According to MS-PBEl, RuAl7 in No. 69 has a computed band gap of 0.00 eV. At the PET-OMAD-S (machine-learned potential) level, Na3As in No. 194 shows a shear modulus (VRH average) of 13.92 GPa, an E_Hill of 34.62 GPa, a second-order elastic constant C11 of 45.89 GPa, a second-order elastic constant C12 of 17.49 GPa, a second-order elastic constant C13 of 5.91 GPa and a second-order elastic constant C33 of 52.44 GPa. According to DFT-HSE06, CsK2At3 in No. 164 has a unit-cell parameter a of 5.323 Å, a cell length c of 13.13 Å, a density of 4.335 g/cm3, a mean NN distance of 3.734 Å and an average distance from K to its 6 nearest neighbors of 3.694 Å. According to rVV10, PtNiTe4 in C2/m has an atomic volume of 25.4 A^3/atom. According to MS-PBEl, CaMgHfZrN4 in P2/m has a hole eff. mass (directional harmonic avg.) of 0.417 m0 and a Mg2HfZrN4–Ca2HfZrN4 mixing energy (P2/m endmembers as reference) of 45.36 meV atom⁻¹. According to DFT-HSE06, Zn3Ta2O8 in No. 64 has a computed band gap of 5.24 eV. As measured, Zn3Ta2O8 (C2/c) has a band gap of 4.5 eV (powder, UV-Vis diffuse reflectance). At the DFT-PBEsol level, Ca2MgS3 in No. 164 shows a second-order elastic constant C13 of 41.25 GPa, a second-order elastic constant C33 of 118.7 GPa, a second-order elastic constant C44 of 47.86 GPa, a ν (Hill average) of 0.237, a longitudinal sound velocity vl (polycrystalline) of 6.769 km s⁻¹ and an isotropic aggregate VS of 3.974 km s⁻¹. According to DFT-PBEsol, Ca2N2S in No. 15 (uniaxially strained by +0.8% along [010]) has a lowest optical-branch frequency at the BZ center (negative for an imaginary mode) of 92.45 cm-1. According to DFT-r2SCAN, Hf2Mo2C3N in No. 47 has a ΔEf of -0.70 eV atom⁻¹. At the MACE-MPA-0 (machine-learned potential) level, SnPbGe2Si2 in No. 2 shows a shear modulus (VRH average) of 19.66 GPa, an E_Hill of 51.99 GPa, a maximum phonon frequency at Γ (simulation cell) of 338.6 cm-1, a SnGeSi–PbGeSi mixing energy (C2/m endmembers as reference) of 9.340 meV atom⁻¹, a ν (Hill average) of 0.322 and a longitudinal sound velocity vl (polycrystalline) of 3.680 km s⁻¹. According to DFT-r2SCAN, RhPt3 in No. 139 has a 300 K lattice-scattering resistivity in the basal plane of 11.98 μΩ-cm, a phonon-limited resistivity along the c axis at 300 K of 14.79 μΩ-cm, a λep of 0.658 and an electronic MFP λe (T = 300 K) of 3.847 nm. According to DFT (LDA), Ba2PdCu in No. 160 has a near-Fermi-level density of states (DOS, window half-width ≈ 0.2 eV) of 0.898 states/eV per atom. At the WC level, K2SiCl6 in No. 225 shows a conduction-band effective mass of 0.53 m0. At the SG4 level, Pd2AgZn in No. 2 shows an atomic volume of 14.7 A^3/atom. According to DFT (LDA), MgCdCu4O6 in No. 25 has a ΔEf of -1.25 eV atom⁻¹. At the PBEsol+DMFT level, L10 AuPd shows a computed band gap of 0.00 eV. At the HSE06+D3(BJ) level, TiTeSe2S2 in No. 2 (biaxial ε∥ = +1.2%, (100) plane) shows a computed direct gap Eg,dir of 0.375 eV, an elastic strain energy of 2.024 meV atom⁻¹ and a mean in-plane stress σ∥ (positive = tensile) of 1.169 GPa. According to r²SCAN+D3(BJ), ThSe2Cl2 in No. 12 ((001) in-plane biaxial strain of +3%, no out-of-plane cell relaxation) has a mean NN distance of 2.632 Å, a shortest Cl–neighbor distance in the first coordination shell of 2.811 Å and a longest center-to-vertex distance in the Cl coordination polyhedron of 2.856 Å. According to DFT-r2SCAN, MgCdZn2O4 in No. 65 (+1.5% shear, axes [010] and [001]) has an elastic strain energy of 0.061 meV atom⁻¹ and a shear stress component of 0.308 GPa. According to DFT-PBEsol, ZnVGe in No. 129 has a near-Fermi-level density of states (DOS, window half-width ≈ 0.2 eV) of 0.510 states/eV per atom, a shear modulus (VRH average) of 50.22 GPa, an E_Hill of 133.2 GPa, a second-order elastic constant C11 of 163.5 GPa, a second-order elastic constant C12 of 127.0 GPa and a second-order elastic constant C13 of 69.90 GPa. At the DFT-HSE06 level, BaMgIn2Ge in No. 44 shows a computed band gap of 0.00 eV. According to GW (G0W0@HSE06), NaAlHfPbO6 in No. 146 has a computed band gap of 3.97 eV. At the PET-MAD-S 1.6 (machine-learned potential) level, NaAgSe in P63/mmc shows an atomic volume of 22.5 A^3/atom. According to MACE-MPA-0+D3(BJ) (machine-learned potential), CaSc2O4 in No. 227 has a shear modulus (VRH average) of 43.53 GPa, an E_Hill of 117.5 GPa, a second-order elastic constant C11 of 159.7 GPa, a second-order elastic constant C12 of 115.7 GPa, a second-order elastic constant C44 of 68.52 GPa and a ν (Hill average) of 0.350.